DFT results

When Ga7AlN8 in No. 156 (+2% biaxial strain in the (0001) plane) is calculated with HSE06@PBE, the calculated band gap is 3.13 eV.
When magnesium diiodide (MgI2) in No. 137 is calculated with rVV10 (remark: doubtful), the hole mass (harmonic mean over directions) is 1.718 m_e.
When an isolated sheet of Bi2SeTe2 is calculated with DFT-LDA, the mean in-plane Young's modulus of the sheet is 58.06 N/m.
We ran GLLB-SC on SnPb3Se3Te in No. 6 and found that its mean electron mass is 0.18 electron masses.
We ran DFT (PBEsol) on Cs2SnI6 in Fm-3m (+2% uniaxial strain along [001], other dimensions held) (remark: without LO-TO splitting) and found that its top optical phonon is 157 cm⁻¹.
As measured, unstrained GaN (P63mc) has a volume of 11.52 Å³/atom (diffraction). We ran Tersoff (force field) on zinc-blende gallium(III) nitride in No. 216 (+1.5% uniaxial strain along [001]) and found that its volume is 11.4 Å³ per atom.
When alpha-trisilicon tetranitride (+1.5% biaxial strain in the (0001) plane) is calculated with GFN1-xTB (tight binding) (remark: doubtful), the hole mass (harmonic mean over directions) is 2.524 m_e.
When CuZn4O5 in Imm2 is calculated with DFT (PBEsol), the density of states within about 0.2 eV of the Fermi level is 0.398 states/eV per atom, the spin polarisation near the Fermi level is -69.99 % and the largest spin moment on one atom is 0.526 μB.
We ran PET-OMat-S (machine-learned potential) on TaWO4 in No. 113 (-1.5% uniaxial strain along [100]) and found that its energy relative to the unstrained cell is 1.080 meV/atom and its uniaxial stress, positive in tension is -1.767 GPa.
We ran PET-OMat-S (machine-learned potential) on BiCu2Sn in Pmmn and found that its lowest optical phonon at the zone centre (negative if imaginary) is 37.59 cm⁻¹.
When PbSnO2 in No. 36 (at 1.5 GPa) is calculated with rVV10, the calculated band gap is 1.38 eV.
When Pb3HfZr2S9 in No. 156 is calculated with MACE-MPA-0 (machine-learned potential) (remark: without LO-TO splitting), the top optical phonon is 383 cm⁻¹.
When bismuth oxytelluride (Bi2O2Te) in No. 139 is calculated with DFT (PBEsol), the volume is 19.9 Å³ per atom.
When Fe3Co2Pt in Cmmm is calculated with MACE-MPA-0 (machine-learned potential) (remark: doubtful: it relaxed to a cell whose proportions differ from the given one's by over 8%), the volume is 12.6 Å³ per atom.
We ran SevenNet-l3i5 (machine-learned potential) on AuIn8Sb in No. 21 and found that its energy of formation is -0.07 eV per atom.
When W4S5Se3 in No. 156 is calculated with PBE+D3(BJ), the calculated band gap is 0.65 eV.